Relaxed structures from a DFT study of C on O's site in GeO2 (P42/mnm)

They can include metastable forms and reference structures, such as a clean host or a free molecule. Learned potentials proposed many of the starting structures, and made any amorphous part.

A periodic cell (CGe78O155, charge +6), relaxed in r2SCAN with forces of up to 0.17 eV/Å left:
234
Lattice="0 13.235 2.8701 -13.235 0 2.8701 8.8233 4.4117 11.4803" pbc="T T T"
O -5.226 0.877 1.423
O -0.852 5.248 1.439
O -0.888 0.942 1.472
Ge -2.237 2.419 1.524
O 1.344 1.348 2.843
O -11.837 0.928 2.866
O -7.39 1.391 2.866
O -3.058 1.4 2.863
O -10.234 3.005 2.878
O -5.746 3.089 2.865
O -1.335 3.117 2.926
Ge -8.794 4.431 2.873
Ge -4.437 4.442 2.883
Ge 0.022 4.443 2.897
O -3.07 5.74 2.865
O -1.356 7.429 2.867
Ge -0.032 8.723 2.867
Ge -4.437 8.778 2.869
O -3.081 10.136 2.876
O -1.243 11.718 2.858
O -3.443 12.424 4.246
O 1.026 12.426 4.222
O -9.701 0.87 4.294
Ge -6.567 2.236 4.326
Ge -2.233 2.233 4.348
O -12.396 3.503 4.295
O -7.979 3.531 4.302
O 0.87 3.547 4.315
O -3.566 3.562 4.302
O -9.689 5.23 4.308
O -5.274 5.272 4.317
O -0.84 5.281 4.323
Ge -11.004 6.599 4.308
Ge -6.598 6.596 4.303
Ge -2.219 6.585 4.312
Ge 2.235 6.596 4.318
O -7.941 7.933 4.286
O -3.548 7.952 4.306
O 0.895 7.978 4.301
O -0.841 9.638 4.294
O -9.586 9.654 4.343
O -5.254 9.672 4.309
Ge -2.226 10.888 4.34
Ge -6.622 10.975 4.328
Ge 2.209 2.201 4.356
Ge -10.96 2.327 4.414
Ge -4.403 4.41 5.742
O -3.064 5.744 5.747
O -11.87 5.758 5.739
O -7.47 5.765 5.739
O 1.362 5.756 5.747
O -10.149 7.466 5.739
O -5.767 7.472 5.739
O -1.358 7.454 5.736
O 3.069 7.492 5.742
Ge -8.734 8.718 5.749
Ge -4.42 8.787 5.748
O -11.886 10.21 5.714
O -5.755 11.903 5.715
O -1.29 11.878 5.673
O -10.571 12.217 5.677
Ge -4.38 13.256 5.74
Ge -8.67 13.383 5.735
O -10.143 3.086 5.814
O -5.754 3.07 5.757
O -1.35 3.073 5.76
O 3.086 3.056 5.768
Ge -8.779 4.429 5.76
Ge 0.007 4.409 5.759
Ge -0.028 8.753 5.76
O -7.459 10.136 5.755
O -3.068 10.163 5.768
O 1.28 10.154 5.777
Ge -0.06 13.311 5.792
C -11.552 13.011 6.154
O -9.632 9.664 7.126
O 3.527 9.701 7.146
O -8.038 12.346 7.125
O 0.848 12.411 7.144
Ge -6.622 2.187 7.175
O -3.552 3.544 7.171
O 0.866 3.548 7.195
O -7.945 3.551 7.188
O 5.319 3.571 7.208
O -9.663 5.268 7.186
O -5.267 5.265 7.168
O -0.85 5.268 7.191
O 3.576 5.271 7.19
Ge -6.591 6.6 7.178
Ge -2.205 6.601 7.179
Ge 2.21 6.608 7.181
O -7.947 7.941 7.203
O -3.551 7.949 7.18
O 0.854 7.948 7.188
O -5.253 9.684 7.169
O -0.869 9.669 7.167
Ge -6.587 11.016 7.169
Ge -2.185 11.032 7.187
Ge 2.187 11.055 7.197
O -3.52 12.391 7.151
O -5.249 14.101 7.166
O -0.884 14.123 7.197
Ge -11.016 10.782 7.272
O -5.749 3.054 8.614
O -1.366 3.075 8.634
Ge -8.81 4.405 8.622
Ge -4.413 4.397 8.572
Ge 0.002 4.405 8.622
Ge 4.43 4.423 8.617
O -3.068 5.736 8.615
O 1.361 5.738 8.629
O -7.484 5.766 8.604
O 5.784 5.796 8.628
O -5.766 7.495 8.602
O -1.348 7.462 8.609
O 3.06 7.479 8.613
Ge -8.797 8.811 8.626
Ge -4.398 8.825 8.607
Ge -0.011 8.82 8.613
Ge 4.352 8.872 8.593
O -7.481 10.177 8.596
O -3.055 10.175 8.61
O 1.322 10.188 8.604
O -10.198 11.851 8.565
O -5.774 11.903 8.59
O -1.336 11.897 8.604
O 3.041 11.908 8.607
Ge -8.814 13.221 8.613
Ge -4.406 13.234 8.608
Ge -0.007 13.248 8.629
Ge 4.407 13.236 8.61
O -7.474 14.57 8.587
O -3.073 14.585 8.624
O 1.342 14.583 8.628
O -5.317 5.313 9.975
Ge -2.207 6.602 10.018
Ge 2.188 6.63 10.039
Ge -6.659 6.66 10.008
Ge 6.567 6.845 9.963
O -5.251 9.693 10.035
O -0.863 9.684 10.044
O 3.517 9.717 10.028
Ge -6.612 11.027 10.036
Ge -2.204 11.033 10.043
Ge 2.167 11.054 10.042
O -7.98 12.362 10.037
O -3.553 12.372 10.043
O 5.261 12.367 10.041
O -9.701 14.075 10.028
O -5.277 14.084 10.043
O 0.823 3.518 10.079
O -3.591 3.571 10.066
O -0.871 5.249 10.074
O 3.59 5.28 10.061
O -3.553 7.937 10.053
O -7.981 7.984 10.066
O 0.849 7.963 10.05
O 5.204 8.013 10.05
O 0.839 12.389 10.052
O -0.874 14.103 10.056
O 3.549 14.092 10.05
Ge -2.21 15.441 10.058
Ge 2.217 15.447 10.069
Ge -4.539 4.518 11.358
O -5.738 7.51 11.434
O -1.357 7.477 11.442
Ge 4.276 4.337 11.482
Ge 0.011 4.417 11.491
Ge 7.308 4.603 11.482
O -3.064 5.672 11.538
O 1.387 5.735 11.496
O 5.869 5.719 11.465
O 3.065 7.499 11.463
O 7.455 7.497 11.475
Ge -4.381 8.848 11.466
Ge 0.004 8.846 11.473
Ge 4.349 8.902 11.472
O -7.483 10.16 11.469
O -3.046 10.157 11.491
O 1.336 10.172 11.481
O 5.753 10.158 11.468
O 7.47 11.845 11.477
O -5.762 11.878 11.477
O -1.351 11.89 11.487
O 3.047 11.884 11.477
Ge -4.419 13.227 11.473
Ge 4.382 13.206 11.472
Ge -0.028 13.25 11.482
O -7.486 14.582 11.479
O -3.083 14.591 11.496
O 1.336 14.582 11.485
O 5.75 14.577 11.45
O 3.088 16.299 11.522
Ge -2.149 6.661 12.85
O -5.229 5.301 12.889
O -0.809 5.329 12.925
Ge 2.238 6.672 12.896
O -3.573 7.881 12.942
O 0.829 7.944 12.915
O 5.216 8 12.892
O -5.262 9.658 12.908
O -0.876 9.652 12.928
O 3.532 9.703 12.923
Ge -6.634 11.023 12.896
Ge -2.197 11.033 12.916
Ge 2.19 11.034 12.907
Ge 6.596 11.005 12.908
O -3.551 12.372 12.916
O 0.855 12.376 12.892
O 5.273 12.372 12.906
O 7.956 14.034 12.923
O -5.282 14.078 12.923
O 3.56 14.089 12.919
Ge 6.58 15.299 12.887
Ge -6.605 15.431 12.899
Ge 2.185 15.404 12.912
Ge -2.233 15.457 12.907
O -0.876 14.11 12.956
O 5.376 16.827 12.975
Ge -4.391 8.851 14.348
O 1.347 10.17 14.347
O 3.053 11.877 14.345
Ge -4.454 13.165 14.335
Ge 0.043 13.19 14.323
O -3.05 10.165 14.353
O -1.337 11.89 14.36
O -3.154 14.599 14.353
O 1.343 14.561 14.364
O -5.687 16.283 14.424
O -1.482 16.327 14.447
O 3.02 16.264 14.367
Ge -2.13 15.155 15.707
O -3.524 12.383 15.782
O 0.776 16.738 15.825

A periodic cell (CGe78O155, charge +5, atomic moments summing to 0.7 μB), relaxed in r2SCAN:
234
Lattice="0 13.235 2.8701 -13.235 0 2.8701 8.8233 4.4117 11.4803" pbc="T T T"
O -0.81 0.891 1.41
Ge -2.226 2.284 1.414
O -0.861 5.28 1.441
O -5.342 0.832 1.474
O 1.38 1.332 2.83
C -10.331 0.317 2.914
O -11.66 1.059 2.939
O -3.028 1.392 2.858
O -7.492 1.508 2.868
O -5.727 3.116 2.866
O -1.343 3.078 2.862
Ge -0.012 4.429 2.88
Ge -4.389 4.472 2.866
O -3.045 5.771 2.865
O 1.341 5.761 2.863
O -1.337 7.47 2.867
Ge -0.028 8.806 2.869
O -1.39 11.853 2.886
O -9.767 0.839 4.081
Ge -6.571 10.818 4.217
Ge 2.21 2.201 4.317
Ge -2.203 2.26 4.321
Ge -6.572 2.352 4.333
O -12.423 3.539 4.282
O 0.865 3.544 4.288
O -7.972 3.594 4.293
O -3.557 3.572 4.299
O -9.694 5.286 4.313
O -5.263 5.283 4.313
O -0.849 5.265 4.315
Ge -11.048 6.631 4.304
Ge -6.599 6.626 4.303
Ge -2.18 6.604 4.307
Ge 2.2 6.609 4.304
O -3.52 7.944 4.29
O -7.97 7.976 4.285
O 0.883 8 4.296
O -5.199 9.647 4.32
O -0.853 9.684 4.302
O -9.672 9.75 4.345
Ge -2.234 10.985 4.315
O -3.58 12.365 4.317
Ge -11.035 2.356 4.358
O -7.518 1.366 5.659
O -1.344 3.074 5.749
O 3.074 3.059 5.729
Ge -4.38 4.443 5.749
Ge 0.02 4.403 5.746
O -7.466 5.783 5.737
O -3.043 5.763 5.742
O 1.346 5.764 5.737
O -10.181 7.486 5.741
O -5.751 7.484 5.742
O -1.334 7.465 5.741
O 3.053 7.485 5.729
Ge -4.344 8.742 5.743
Ge -8.811 8.768 5.723
Ge -0.017 8.799 5.74
O -7.427 10.125 5.737
O 1.31 10.228 5.725
O -5.866 11.946 5.738
O -1.338 11.898 5.706
Ge -7.349 13.025 5.742
Ge -4.284 13.314 5.737
O -10.132 3.065 5.752
O -5.742 3.081 5.768
Ge -8.803 4.46 5.75
O -3.056 10.156 5.752
O -11.878 10.271 5.778
O -10.369 12.193 5.802
Ge -0.058 13.302 5.78
O 3.54 9.7 7.143
O -5.342 14.065 7.126
Ge -6.633 2.205 7.179
Ge -2.216 2.204 7.168
O 0.871 3.546 7.175
O -7.959 3.561 7.163
O -3.547 3.557 7.173
O 5.27 3.556 7.173
O -9.679 5.279 7.177
O -5.253 5.28 7.178
O -0.84 5.259 7.181
O 3.551 5.274 7.176
Ge -6.596 6.609 7.186
Ge -2.172 6.59 7.186
Ge 2.205 6.614 7.177
O -3.517 7.933 7.193
O -7.956 7.96 7.176
O 0.874 7.981 7.168
O -5.198 9.639 7.162
O -9.6 9.706 7.154
O -0.848 9.683 7.168
Ge -10.941 10.89 7.22
Ge -2.184 11.017 7.181
Ge 2.187 11.049 7.188
O -7.951 12.267 7.21
O -3.567 12.373 7.152
O 0.846 12.399 7.155
O -0.874 14.126 7.186
Ge -6.564 10.811 7.257
O -10.231 11.957 8.544
O -5.758 3.063 8.603
O -1.346 3.066 8.61
O 3.072 3.061 8.6
Ge -8.819 4.414 8.613
Ge -4.407 4.406 8.608
Ge 0.009 4.393 8.611
Ge 4.407 4.412 8.61
O -3.042 5.74 8.62
O 5.762 5.748 8.623
O -7.47 5.762 8.612
O 1.335 5.754 8.617
O -5.753 7.485 8.618
O -1.323 7.46 8.619
O 3.053 7.476 8.611
Ge -8.815 8.761 8.635
Ge -4.362 8.784 8.633
Ge 0.007 8.822 8.61
Ge 4.39 8.834 8.607
O -3.058 10.168 8.606
O 1.34 10.186 8.605
O -5.755 11.84 8.59
O -1.357 11.9 8.6
O 3.057 11.908 8.588
Ge -8.802 13.223 8.594
Ge -4.422 13.227 8.602
Ge -0.008 13.242 8.622
Ge 4.414 13.237 8.592
O -3.093 14.594 8.584
O 1.35 14.575 8.598
O -7.472 10.103 8.654
O -5.257 5.281 10.044
Ge -2.19 6.598 10.039
Ge 2.182 6.612 10.036
Ge 6.581 6.641 10.043
O 5.252 7.979 10.044
O -5.256 9.673 10.034
O -0.86 9.687 10.038
O 3.547 9.707 10.032
Ge -2.213 11.034 10.045
Ge 2.201 11.049 10.039
O -7.972 12.362 10.009
O -3.566 12.38 10.033
O 0.848 12.38 10.04
O 5.265 12.376 10.026
O -9.679 14.087 9.993
O -5.309 14.078 10.014
O -0.87 14.1 10.041
O 3.554 14.094 10.023
Ge 2.213 15.436 10.034
O 0.874 3.535 10.056
O -3.547 3.559 10.054
O -0.844 5.25 10.084
O 3.52 5.255 10.065
Ge -6.617 6.613 10.051
O -7.981 7.942 10.069
O -3.529 7.947 10.074
O 0.866 7.973 10.054
Ge -6.603 11.02 10.066
O 3.073 7.49 11.445
Ge -4.425 4.423 11.466
Ge 0.025 4.365 11.474
Ge 4.388 4.399 11.48
O -3.029 5.758 11.514
O 5.75 5.756 11.5
O -5.763 7.474 11.485
O -1.288 7.462 11.472
O 7.465 7.497 11.466
Ge -4.43 8.828 11.474
Ge 0.016 8.873 11.469
Ge 4.417 8.874 11.464
O -7.48 10.17 11.475
O -3.068 10.158 11.481
O 1.354 10.187 11.476
O 5.771 10.18 11.473
O -5.763 11.895 11.475
O -1.364 11.898 11.475
O 3.059 11.904 11.47
Ge -4.421 13.245 11.469
Ge -0.009 13.239 11.475
Ge 4.407 13.234 11.458
O -7.487 14.582 11.463
O -3.081 14.592 11.467
O 1.348 14.577 11.467
O 5.756 14.575 11.462
O 1.297 5.768 11.557
O -5.242 5.31 12.931
Ge -2.2 6.751 12.86
Ge 2.245 6.76 12.881
O -3.591 7.942 12.942
O 0.852 8.006 12.927
O 5.251 7.992 12.905
O -5.275 9.693 12.902
O -0.873 9.698 12.909
O 3.549 9.704 12.906
Ge -6.628 11.044 12.907
Ge -2.228 11.047 12.904
Ge 6.622 11.042 12.905
Ge 2.204 11.059 12.906
O -3.564 12.386 12.908
O 0.832 12.371 12.908
O 5.282 12.372 12.891
O -5.278 14.103 12.907
O -0.869 14.112 12.915
O 3.567 14.085 12.909
O 7.983 14.118 12.919
Ge -2.213 15.448 12.891
Ge 2.226 15.421 12.879
Ge 6.585 15.419 12.89
Ge -6.62 15.451 12.906
O 5.261 16.788 12.926
O -0.991 5.215 13.194
Ge -4.446 8.875 14.344
Ge 0 8.899 14.348
O -3.073 10.179 14.35
O 1.355 10.199 14.35
O -5.752 11.89 14.345
O 3.071 11.902 14.349
Ge -4.431 13.235 14.337
Ge -0.039 13.223 14.334
Ge 4.444 13.2 14.323
O 1.342 14.525 14.301
O -3.066 14.58 14.325
O 5.754 14.568 14.345
Ge 8.679 17.584 14.317
O -1.404 7.532 14.35
O -1.371 11.903 14.356
O 3.067 16.249 14.359
O -5.775 16.314 14.357
O -1.353 16.329 14.387
Ge -2.266 15.424 15.736
O -3.538 12.42 15.792
O 0.874 16.682 15.752
O -3.596 16.766 15.776

A periodic cell (CGe32O63, charge +4), relaxed in r2SCAN with forces of up to 0.33 eV/Å left:
96
Lattice="0 8.8233 -5.7402 8.8233 0 -5.7402 -8.8233 0 -5.7402" pbc="T T T"
O 1.137 8.018 -15.7
O -1.288 7.525 -14.358
O 1.336 5.714 -14.267
Ge 4.462 8.729 -14.241
O 0.838 3.489 -12.872
O -0.853 5.283 -12.916
Ge -2.168 6.646 -12.907
Ge 2.206 6.639 -12.862
O -3.586 7.962 -12.924
O 0.872 8.014 -12.913
O 5.312 7.961 -12.844
O 2.976 3 -11.453
O -1.36 3.087 -11.477
Ge -4.372 4.421 -11.48
Ge -0.038 4.454 -11.481
Ge 4.47 4.494 -11.46
O -3.052 5.803 -11.474
O 1.338 5.765 -11.465
O 5.806 5.791 -11.463
O -1.371 7.533 -11.472
O 3.07 7.491 -11.454
O 7.521 7.489 -11.45
O -6.02 7.776 -11.415
C -6.851 8.794 -10.842
O -0.73 0.891 -10.08
O 0.787 3.54 -10.06
O -5.19 5.308 -10.054
O -3.676 8.029 -10.069
Ge -2.209 2.234 -10.046
O -3.526 3.584 -10.036
O 5.239 3.577 -10.032
O -0.861 5.296 -10.03
O 3.539 5.274 -10.036
Ge -2.19 6.631 -10.047
Ge 2.194 6.643 -10.042
Ge 6.643 6.65 -10.024
O 0.848 7.982 -10.048
O 5.277 7.975 -10.03
Ge 2.211 2.481 -9.886
Ge -6.598 6.395 -9.928
O -5.719 3.151 -8.68
O -3.039 1.346 -8.606
O 5.69 1.356 -8.627
O 1.324 1.451 -8.578
O -1.349 3.079 -8.604
O 7.439 3.079 -8.595
Ge -0.042 4.43 -8.584
Ge 8.791 4.382 -8.596
Ge -4.34 4.451 -8.591
Ge 4.45 4.512 -8.587
O 1.347 5.715 -8.642
O -3.059 5.81 -8.6
O 5.791 5.811 -8.596
O -5.715 7.418 -8.576
O 3.028 7.497 -8.586
O -1.404 7.551 -8.625
Ge -0.017 0.099 -8.543
O 3.132 3.115 -8.521
Ge -6.51 2.353 -7.299
O 3.544 0.843 -7.179
O -5.286 0.909 -7.172
Ge -2.206 2.249 -7.173
Ge 6.578 2.24 -7.165
O 0.862 3.59 -7.155
O 5.276 3.604 -7.175
O -0.841 5.311 -7.157
Ge -2.167 6.634 -7.168
Ge 2.117 6.582 -7.224
O 0.771 7.906 -7.242
O -0.879 0.905 -7.136
Ge 2.209 2.227 -7.119
O -3.572 3.557 -7.148
O -5.269 5.258 -7.146
O 3.57 5.374 -7.125
Ge -4.299 0.075 -5.813
Ge 0.003 0.027 -5.727
Ge 4.412 0.015 -5.707
O 5.776 1.349 -5.733
O -3.105 1.417 -5.711
O 1.351 1.365 -5.723
O -1.372 3.1 -5.728
O 3.084 3.094 -5.731
Ge -0.018 4.409 -5.719
O 1.364 5.789 -5.704
O -5.812 0.752 -4.494
O -0.86 0.91 -4.306
O 3.558 0.886 -4.297
Ge -2.21 2.247 -4.288
Ge 2.212 2.224 -4.321
O 0.863 3.568 -4.287
O -0.835 5.296 -4.284
Ge -0.005 0.035 -2.91
Ge 4.399 0.009 -2.888
O 1.39 1.369 -2.848
O -0.811 0.944 -1.456
Ge -0.071 0.006 -0.093

A periodic cell (CGe32O63, charge +6), relaxed in HSE06 with forces of up to 0.22 eV/Å left:
96
Lattice="0 8.8233 -5.7402 8.8233 0 -5.7402 -8.8233 0 -5.7402" pbc="T T T"
O 1.102 8.023 -15.873
O -1.279 7.477 -14.413
O 0.888 7.988 -12.977
O 0.874 3.465 -12.908
O -0.806 5.24 -12.942
Ge -2.134 6.618 -12.925
Ge 2.212 6.617 -12.921
O -3.565 7.964 -12.916
O 5.358 7.973 -12.906
O -1.34 3.058 -11.503
Ge -4.329 4.388 -11.487
Ge 0.048 4.419 -11.5
Ge 4.407 4.438 -11.496
O -3.006 5.752 -11.501
O 1.362 5.769 -11.493
O 3.05 7.446 -11.485
O -1.311 7.488 -11.512
O -6.103 7.829 -11.543
Ge 4.324 8.727 -11.496
C -7.081 8.602 -11.07
O 0.879 3.518 -10.066
O -3.543 3.562 -10.054
O 5.262 3.565 -10.076
O -5.19 5.267 -10.088
O -0.813 5.253 -10.061
Ge -2.143 6.613 -10.087
Ge 2.179 6.634 -10.058
O -3.554 7.973 -10.096
O 0.85 7.995 -10.067
O 5.338 7.971 -10.079
O -0.843 0.929 -10.014
Ge 2.31 2.327 -9.953
Ge -2.189 2.376 -9.983
O 3.55 5.271 -10.04
Ge -6.555 6.395 -9.961
Ge 6.634 6.502 -10.03
O -5.737 3.07 -8.673
Ge 4.47 4.425 -8.658
O -3.037 5.762 -8.663
Ge -4.346 0.028 -8.625
Ge -0.014 0.074 -8.584
O -3.018 1.396 -8.63
O 1.394 1.361 -8.645
O -1.316 3.112 -8.59
O 3.12 3.106 -8.556
Ge -4.383 4.411 -8.594
Ge 0.018 4.402 -8.622
O -7.47 5.726 -8.594
O 1.314 5.785 -8.619
O 5.801 5.755 -8.602
O -5.719 7.414 -8.637
O -1.273 7.485 -8.598
O 2.984 7.489 -8.557
Ge -4.357 8.819 -8.626
Ge -6.523 2.236 -7.267
Ge 6.623 2.381 -7.28
Ge 2.325 6.363 -7.271
O 3.61 0.832 -7.186
O -5.188 0.917 -7.202
O -0.835 0.893 -7.191
Ge 2.244 2.203 -7.159
Ge -2.178 2.253 -7.192
O -3.56 3.565 -7.181
O 0.908 3.578 -7.188
O 5.288 3.568 -7.195
O -5.27 5.251 -7.188
O -0.815 5.271 -7.184
O 3.68 5.278 -7.164
Ge -2.214 6.498 -7.227
Ge 0.038 0.004 -5.803
Ge -4.239 0.15 -5.766
Ge 7.434 0.219 -5.767
O 5.947 1.25 -5.776
O 1.394 1.34 -5.761
O -3.002 1.421 -5.766
O -1.341 3.097 -5.766
O 3.124 3.059 -5.755
Ge 0.006 4.362 -5.761
O -3.051 5.739 -5.75
O 1.426 5.821 -5.783
O -1.266 7.345 -5.769
O -7.368 0.918 -5.744
O -5.808 3.003 -5.749
O -0.864 0.918 -4.412
O 3.604 0.834 -4.327
O -5.226 0.886 -4.311
Ge 2.242 2.193 -4.347
Ge -2.195 2.267 -4.342
O 0.909 3.559 -4.329
O -0.787 5.267 -4.332
Ge -0.099 0.117 -3.045
O 1.383 1.274 -2.855
O -3.007 1.382 -2.894
O -1.308 3.095 -2.932
Ge 0.043 4.38 -2.883
O -0.779 0.883 -1.514

A periodic cell (CGe32O63, charge +5, net moment 1 μB), relaxed in HSE06 with forces of up to 0.17 eV/Å left:
96
Lattice="0 8.8233 -5.7402 8.8233 0 -5.7402 -8.8233 0 -5.7402" pbc="T T T"
O -1.351 7.413 -14.359
O 2.972 7.523 -14.392
O 1.303 5.793 -14.346
Ge -2.181 6.419 -12.988
O -3.557 7.865 -12.964
O 0.812 3.507 -12.905
O -0.823 5.237 -12.906
Ge 2.162 6.621 -12.886
O 5.233 7.933 -12.922
O 0.798 7.967 -12.884
O -1.392 3.045 -11.478
O 2.944 3.103 -11.469
Ge -0.011 4.365 -11.473
Ge 4.361 4.445 -11.468
O -3.033 5.716 -11.475
O 1.318 5.74 -11.473
O 5.734 5.744 -11.479
O 7.43 7.424 -11.463
O 3.019 7.477 -11.476
O -1.517 7.559 -11.474
Ge -3.029 8.578 -11.47
Ge 4.383 8.798 -11.48
Ge 8.628 8.77 -11.528
O -6.021 7.78 -11.401
O -0.872 0.841 -10.051
O -5.219 5.277 -10.05
Ge 2.176 6.613 -10.052
Ge -2.281 2.205 -10.048
Ge 2.172 2.315 -9.972
O -3.587 3.544 -10.033
O 0.798 3.504 -10.038
O 5.205 3.56 -10.048
O -0.829 5.233 -10.043
O 3.519 5.282 -10.029
Ge -2.186 6.414 -9.956
Ge -6.541 6.463 -9.98
Ge 6.576 6.575 -10.048
O -3.577 7.854 -9.988
O 5.247 7.935 -10.042
O 0.81 7.961 -10.049
Ge -0.088 0.034 -8.555
O 1.336 1.342 -8.603
O -5.742 3.042 -8.606
O -1.374 3.059 -8.626
O 3.056 3.062 -8.584
O 7.444 3.064 -8.578
Ge -4.415 4.376 -8.578
Ge -0.001 4.396 -8.572
Ge 4.359 4.428 -8.602
O -3.072 5.678 -8.566
O 1.33 5.747 -8.622
O 5.741 5.701 -8.634
O -1.387 7.423 -8.611
O 3.019 7.501 -8.572
Ge -4.419 8.789 -8.595
Ge -0.048 8.813 -8.627
Ge 4.41 8.759 -8.63
O -3.13 1.338 -8.544
O 3.533 0.835 -7.199
Ge 2.21 2.2 -7.159
Ge 6.549 2.2 -7.166
Ge -6.637 2.299 -7.219
Ge -2.202 2.321 -7.194
O 0.864 3.566 -7.153
O 5.226 3.557 -7.187
O -5.304 5.273 -7.191
O -0.845 5.265 -7.157
Ge -2.239 6.581 -7.165
Ge 2.115 6.613 -7.209
O 0.765 7.939 -7.189
O -0.93 0.851 -7.131
O -3.606 3.542 -7.137
O 3.535 5.329 -7.128
O -5.467 0.787 -6.872
Ge 4.398 4.368 -5.752
Ge 0.095 0.08 -5.719
C -5.985 0.31 -5.678
O -7.305 1.034 -5.655
O 5.725 1.325 -5.74
O 1.362 1.371 -5.726
O -3.073 1.457 -5.73
O 3.06 3.049 -5.726
O -1.355 3.091 -5.729
Ge -0.011 4.407 -5.725
O 1.353 5.857 -5.684
O -5.421 0.824 -4.52
O -0.92 0.843 -4.323
O 3.541 0.832 -4.273
Ge 2.214 2.192 -4.291
Ge -2.213 2.329 -4.268
O 0.872 3.57 -4.297
O -0.866 5.25 -4.299
O -3.131 1.348 -2.922
O 1.337 1.354 -2.856
Ge -0.014 4.383 -2.89
O -0.895 0.864 -1.446

A periodic cell (CGe32O63, charge +4), relaxed in HSE06 with forces of up to 0.28 eV/Å left:
96
Lattice="0 8.8233 -5.7402 8.8233 0 -5.7402 -8.8233 0 -5.7402" pbc="T T T"
O 1.221 8.481 -15.972
O -1.329 7.434 -14.413
Ge -0.164 8.808 -14.266
O -0.86 5.256 -12.984
O -3.542 7.977 -12.973
O 0.872 3.494 -12.927
Ge -2.213 6.603 -12.929
Ge 2.177 6.588 -12.939
O 0.777 7.907 -12.93
O 5.304 7.935 -12.893
Ge 8.613 8.739 -11.553
O -1.356 3.07 -11.512
Ge -0.086 4.469 -11.538
O 1.324 5.734 -11.509
O -3.061 5.769 -11.517
O -5.684 7.407 -11.512
O 3.046 7.44 -11.509
O -1.367 7.473 -11.509
Ge -4.373 8.751 -11.538
Ge -0.001 8.802 -11.477
Ge 4.407 8.798 -11.48
Ge 2.194 2.692 -10.169
O -0.816 0.842 -10.069
Ge -2.239 2.231 -10.073
O 5.231 3.55 -10.083
O -3.524 3.57 -10.09
O 0.743 3.606 -10.086
O -5.21 5.218 -10.091
O 3.493 5.191 -10.091
O -0.888 5.287 -10.064
Ge -6.466 6.484 -10.075
Ge -2.192 6.635 -10.072
Ge 2.18 6.617 -10.072
Ge 6.581 6.559 -10.056
O 5.273 7.945 -10.065
O -3.556 7.979 -10.059
O 0.858 7.972 -10.056
C 1.968 0.8 -9.846
O -5.693 3.085 -8.754
O 3.036 3.04 -8.655
O -7.501 5.785 -8.687
Ge 4.393 8.805 -8.651
O 1.446 1.054 -8.56
O -3.077 1.346 -8.632
O -1.355 3.043 -8.634
Ge -4.344 4.426 -8.65
Ge 4.432 4.439 -8.645
Ge -0.066 4.452 -8.601
O -3.055 5.779 -8.642
O 1.315 5.772 -8.62
O 5.75 5.765 -8.627
O -5.746 7.403 -8.617
O 3.055 7.45 -8.633
O -1.336 7.484 -8.604
Ge -4.35 8.736 -8.559
Ge -6.496 2.315 -7.406
O -5.354 0.834 -7.161
O 3.59 0.829 -7.186
O -0.894 0.866 -7.158
Ge -2.246 2.21 -7.191
Ge 2.259 2.193 -7.177
Ge 6.586 2.222 -7.199
O 0.855 3.521 -7.23
O 5.255 3.545 -7.23
O -3.556 3.562 -7.207
O -5.274 5.232 -7.219
O 3.542 5.233 -7.213
O -0.873 5.253 -7.169
Ge -2.202 6.588 -7.219
Ge 2.211 6.604 -7.196
O 0.885 8.065 -7.142
O -5.755 3.029 -5.883
O 1.357 1.329 -5.803
O 5.786 1.329 -5.759
O -1.379 3.031 -5.762
O 3.084 3.046 -5.788
Ge -0.009 4.368 -5.761
Ge 4.45 4.397 -5.798
Ge -4.353 4.472 -5.79
O -3.06 5.769 -5.771
O -3.148 1.345 -5.74
O 1.322 5.827 -5.73
O -1.33 7.395 -5.727
Ge 2.209 2.182 -4.401
O 0.869 3.543 -4.352
O -0.852 0.844 -4.319
O 3.55 0.834 -4.334
Ge -2.221 2.183 -4.327
O -0.884 5.225 -4.338
O -5.467 0.644 -4.192
Ge 0.02 0.012 -2.894
O -3.086 1.329 -2.895
O 1.377 1.377 -2.921
O -1.364 3.036 -2.899
Ge -0.013 4.373 -2.927
O -0.808 0.914 -1.435
